* trigonal O6 Pd2 Zr1 in P-31m, #162: PBE0 calculated smallest direct gap 3.526 eV
* monoclinic As2 In2 K1 O1 Rb1 in Cm, #8, +1.5% shear, axes [010] and [100]: HSE06 hybrid DFT calculated smallest direct gap 1.460 eV, energy relative to the unstrained cell 0.368 meV/atom, shear stress 0.289 GPa
* Mg2Cd3SeTe4 in R3m, +2.4% biaxial strain in the (10-10) plane, other dimensions held: GGA-PBEsol calculated smallest direct gap 0.446 eV
* rhombohedral As1 Au1 Ba2 in R-3m, #166, lattice fixed to that of Ba₂AuP: HSE06 hybrid DFT calculated smallest direct gap 0.994 eV
* rhombohedral Cd1 O8 Pb2 Zn3 in R-3m, #166: HISS calculated smallest direct gap 1.522 eV
* rhombohedral Ge1 S2 Sr1 in R-3m, #166: HSE06 hybrid DFT calculated smallest direct gap 2.349 eV
* rhombohedral C6 Hf1 Si5 in R3, #146, (0001) biaxial strain, ε = -1.5%: DSH calculated smallest direct gap 3.168 eV
* Cu4SiGeS6 in Cm: HSE06 hybrid DFT calculated smallest direct gap 0.841 eV
* tetragonal Cs1 I1 Li2 Te1 in I4mm, #107: r2SCAN meta-GGA calculated smallest direct gap 3.383 eV
* tetragonal Mg1 S2 Zn1 in P-4m2, #115: WC calculated smallest direct gap 2.493 eV
* orthorhombic Be2 N3 P1 in Cmc2₁, #36, uniaxial strain ε = +0.75% along [001]: DFT-LDA calculated smallest direct gap 5.299 eV
* cubic Ca1 Ga1 H5 in F-43m, #216: HSE06 hybrid DFT calculated smallest direct gap 3.766 eV
* Rb4SSe in P4/mmm: HSE06 hybrid DFT calculated smallest direct gap 2.793 eV
* monoclinic Be2 Li3 Na1 S4 in Cm, #8, at a pressure of 8 GPa: DSH calculated smallest direct gap 5.989 eV
* YWN3 in Pm, +1.2% biaxial strain in the (001) plane: GLLB-SC calculated smallest direct gap 2.169 eV
* tetragonal As1 La2 O2 Sb1 Zn2 in P4mm, #99, (001) biaxial strain, ε = +2.4%: r2SCANh calculated smallest direct gap 0.883 eV
* trigonal Lu1 O6 Y3 in P3m1, #156: LAK calculated smallest direct gap 5.229 eV
* cubic Li1 Pb1 Pt1 Y1 in F-43m, #216: HSE06 hybrid DFT calculated smallest direct gap 0.787 eV
* cubic Cs2 H6 Pt1 in Fm-3m, #225: HSEsol calculated smallest direct gap 4.807 eV
* monoclinic Bi1 Ga1 S3 in P2₁/m, #11: HSE06 hybrid DFT calculated smallest direct gap 2.485 eV
* tetragonal Ga3 In1 N4 in P-4m2, #115: HSE06 hybrid DFT calculated smallest direct gap 2.048 eV [experimental value: In0.25Ga0.75N (alloy, wurtzite, P63mc): band gap = 2.71 eV (film, spectroscopic ellipsometry)]
* SrPdPt2O6 in Cmmm, +4.5% biaxial strain in the (100) plane: HSE06 hybrid DFT (remark: doubtful) calculated smallest direct gap 1.245 eV
* rhombohedral Al1 As3 In3 Sb1 in R3m, #160: LC-ωPBE+SOC calculated smallest direct gap 4.944 eV
* cubic Au1 In1 Ti1 in F-43m, #216: GGA-PBEsol calculated smallest direct gap 0.764 eV
* Ga2AlP2As in I-4m2, -0.75% biaxial strain in the (001) plane: HSE06 hybrid DFT calculated smallest direct gap 2.321 eV
* orthorhombic Ag1 Cu1 Fr2 O4 in Amm2, #38, uniaxial strain ε = +3% along [100]: HSE06 hybrid DFT calculated smallest direct gap 3.008 eV, energy relative to the unstrained cell 9.364 meV/atom, uniaxial stress, positive in tension 4.066 GPa
* Cu2GaAlSe4 in I-4, +5.4% shear strain between [110] and [001]: r2SCAN+D3(BJ) calculated smallest direct gap 0.980 eV
* monoclinic Ge1 Rb2 Se1 Te1 in P2₁/m, #11: DD-RSH-CAM calculated smallest direct gap 2.205 eV
* wurtzite-derived Mg₂SbN₃: GW (G0W0 from r2SCAN) calculated smallest direct gap 2.902 eV
* Te2SeSO8 in Cm, +3% biaxial strain in the (010) plane, other dimensions held: r2SCAN meta-GGA calculated smallest direct gap 3.592 eV
* orthorhombic Ga2 In1 P3 in Cmc2₁, #36, (100) biaxial strain, ε = -2.4%: GGA-PBEsol calculated smallest direct gap 0.975 eV
* cubic P1 Rb3 Se4 in I-43m, #217: BEEF-vdW calculated smallest direct gap 1.966 eV